DFT results

1. calcium magnesium nitride [#164]: evGW0 from r2SCAN E_g^dir (evGW₀) 3.92 eV [observed: band gap 3.25 eV (powder, optical reflectance)]
2. K2NiF4-type Cs2CdCl4 [I4/mmm]: evGW0 from r2SCAN E_g^dir (evGW₀) 6.80 eV
3. Li5SiN3 [#12]: evGW0 from PBE E_g^dir (evGW₀) 4.38 eV
4. dilithium tetrachlorozincate [#65]: evGW0 from r2SCAN E_g^dir (evGW₀) 7.61 eV